Computed values

HISS+SOC run on β-silver aluminate finished: theoretical band gap = 3.21 eV [expt.: band gap 2.83 eV]
PBEsol run on AlInPSb (Pmm2, no. 25) finished: lowest optical phonon at the zone centre (negative if imaginary) = 30.59 cm⁻¹